Formula	Space group	System	Theory	Result	expt.
magnesium cadmium zinc telluride (MgCdZnTe3)	P3m1, no. 156	(11-20) slab, film thickness 4.5 Å	PBE	mean nearest-neighbour distance 2.681 angstrom; z_max − z_min of the slab's atomic positions 2.927 angstrom; closest atom–atom distance 2.599 angstrom	-
magnesium zinc oxide (MgZn3O4)	P-43m, no. 215	-	LDA	calculated band gap 1.37 eV	Mg0.25Zn0.75O (alloy, wurtzite, P63mc): band gap 3.8 eV (film, 300 K, optical absorption)
zirconium nitride (ZrN)	-	(10-10) slab, film thickness ~8 Å	PBE	electronic DOS in a window of about ±0.2 eV centered on the Fermi energy 0.388 states/eV per atom	-
Ge2SSe	P2_1/m, no. 11	-	HSE06@PBE	calculated direct gap Eg,dir 1.614 eV	Ge2SSe (alloy, Pnma): smallest direct gap 1.38 eV (polarised absorption and photoreflectance)
hafnium zirconium tungsten nitride (Hf2ZrW3N6)	P3, no. 143	-	PBE	electronic DOS in a window of about ±0.4 eV centered on the Fermi energy 0.146 states/eV per atom	-
scandium aluminum nitride (ScAlN2)	Cm, no. 8	Sr(Sc) defect (site 2 of 3), Sr doping level: 16.7%	PBE	total spin magnetic moment of the cell 0.997 μ_B; maximum spin magnetic moment on a single atom 0.269 μ_B	-
Ta-Nb-Ga compound Ta3Nb3Ga4	Amm2, no. 38	-	PET-OMat-S (machine-learned potential)	formation energy per atom -0.30 eV atom⁻¹	-
Li-Ag compound LiAg2	P-3m1, no. 164	-	PBE	formation energy per atom -0.13 eV atom⁻¹	-
MnCoCTe	Pmn2_1, no. 31	(1 0 0) slab, film thickness 7.4 Å	PBEsol	net magnetization 0.59 μ_B/atom	-
B4 MgO	-	F(i)⁰ defect, 36-atom supercell, Mg-rich conditions	PBEsol	E_f 0.08 eV	-
Cu4BrCl3	P-43m, no. 215	-	r2SCAN	formation energy per atom -0.52 eV atom⁻¹	-
CdHgZn2S4	P3m1	(11-20) surface, 8.0 Å film	HSE06@PBE	calculated band gap 2.56 eV	-
cubic Laves phase LuAl2	Fd-3m	Sr substituting for Lu, 1 in 8	SCAN	electronic DOS in a window of about ±0.4 eV centered on the Fermi energy 0.462 states/eV per atom	-
SnGeO4	Cmmm, no. 65	(1 0 0) slab, film thickness 13.1 Å	PBE	surface formation energy 0.94 J m⁻²	-
Cd2SrPSb	P3m1, no. 156	V(P)⁰ defect, 30-atom supercell, elemental reference states	PBEsol	E_f 1.86 eV	-
gallium aluminum indium oxide (GaAlIn2O6)	R3, no. 146	-	vdW-DF-cx	formation energy per atom -2.12 eV atom⁻¹	-